Compound	Space group	System	Functional	Remark	Result	experimental value
MgZn3Si4N8	P1, no. 1	-	PBE	-	density ρ 4.341 g cm⁻³; mean nearest-neighbour distance 1.830 Å; a 5.064 Å; b 5.289 Å; lattice parameter c 6.353 Å; average distance d_avg from Mg to the 4 nearest atoms 2.089 Å	-
rhombohedral moly disulfide	-	nanosheet, N = 2 layers	r²SCAN+rVV10	doubtful	ionisation energy 5.63 eV	MoS2 (2H monolayer, P63/mmc): ionisation energy = 6.02 eV (monolayer, UPS)
MgZn3O4	P3m1, no. 156	(11-20) face, 6.5 Å thick	PBEsol	-	computed direct band gap 1.818 eV	Mg0.25Zn0.75O (alloy, wurtzite, P63mc): band gap = 3.8 eV (film, 300 K, optical absorption)
orthorhombic strontium difluoride	-	(001) face, 7.4 Å thick	LDA	-	computed energy band gap 6.98 eV	-
ZrTiInC	P-6m2, no. 187	-	LAK	-	electronic DOS in a window of about ±0.4 eV centered on the Fermi energy 0.299 states/eV per atom	-
CrMoO6	P21/m, no. 11	-	r²SCAN+rVV10	doubtful: it includes the strain energy of another functional's geometry	enthalpy of formation -1.80 eV per atom	-
CoCuAl2	P4/mmm, no. 123	-	PET-OMat-S (machine-learned potential)	-	G_VRH 66.29 GPa; Young's modulus (Voigt–Reuss–Hill average) 171.8 GPa; elastic constant C11 192.7 GPa; elastic constant C12 115.9 GPa; elastic constant C13 120.9 GPa; elastic constant C33 164.1 GPa	-
Nb4As3P	Cm, no. 8	selenium atom occupying a phosphorus lattice site (SeP), 1-in-6 replacement	PET-OMAD-S (machine-learned potential)	-	substitutional energy 0.56 eV	-
BeGePAs	R3m, no. 160	(11-20) face, 3.8 Å thick	MACE-MPA-0 (machine-learned potential)	-	surface formation energy 0.63 J/m^2	-
GeBi2Te4	R-3m, no. 166	nanosheet, N = 2 layers	rev-vdW-DF2	-	EA 4.41 eV	-
wurtzite CdS	P63mc	neutral Cd vacancy, 36-atom cell	optB86b-vdW	doubtful: the moment doesn't fit the electron count, so bands are partly filled on this k-mesh	computed widest gap in the density of states around EF 1.246 eV; computed E_gap (HOMO-LUMO) 0.000 eV	undoped CdS (wurtzite, P63mc): band gap = 2.42 eV (at Γ)
W3MoGeSi7	Pm, no. 6	aluminum atom occupying a silicon lattice site (AlSi) (site 6 of 7), x_Al = 14.3%	LAK	-	electronic DOS in a window of about ±0.4 eV centered on the Fermi energy 0.234 states/eV per atom	-
bcc gold	-	(111) face, 12.4 Å thick	PBE	-	workfunction 4.90 eV	Au (fcc, Fm-3m): work function = 5.26 eV (single crystal, (111) face)
Sn2Ge3SiN8	C2/m	neutral Li interstitial, 28-atom cell, from the pure elements	PBEsol	-	energy of formation 1.38 eV	-
ZrNbN2	P-6m2	-	PET-OMat-S (machine-learned potential)	-	V/N 11.5 Å³ per atom	-
MgCdF4	P4/mmm, no. 123	-	PBEsol	-	a 3.642 Å; lattice parameter c 5.257 Å; density ρ 5.066 g cm⁻³; mean nearest-neighbour distance 2.209 Å; average distance d_avg from Cd to the 8 nearest atoms 2.304 Å	-
L11 silver antimony ditelluride	-	-	PBE	-	enthalpy of formation -0.09 eV per atom	AgSbTe2 (Fm-3m): formation enthalpy = -44.5 kJ/mol (298 K, EMF)
ZrTiO4 (zirconium titanate)	P21/m, no. 11	(010) face, 3.6 Å thick	PBEsol	-	mean nearest-neighbour distance 1.882 Å; film thickness t from the outermost nuclear positions 2.327 Å; shortest interatomic distance 1.809 Å	-
B6P5As	Cm, no. 8	neutral arsenic-on-phosphorus antisite (AsP) (site 5 of 5), relative to the pure elements, supercell of 36 atoms	r2SCAN	-	energy of formation 0.88 eV	-
α-quartz germanium(IV) oxide	-	hydrogen atom occupying an oxygen lattice site (HO), 1-in-18 replacement	PBE	doubtful: it includes the strain energy of another functional's geometry	substitutional energy 3.70 eV	-
GaInAsSb	P3m1	-	PBE	-	V/N 29.8 Å³ per atom	-
Sc2AlInN4	Cm, no. 8	-	PBEsol	-	hole conductivity effective mass (directional harmonic mean) 0.486 mₑ; enthalpy of mixing ΔH_mix from the C2/m end members Sc3InN4 and Al3InN4 35.72 meV per atom	-
B1 strontium monoselenide	-	-	PET-OMAD-S (machine-learned potential)	-	V/N 29.8 Å³ per atom	volume = 30.23 Å³/atom (diffraction)
FeNiAs4	R-3m, no. 166	-	PBEsol	-	computed energy band gap 0.00 eV	-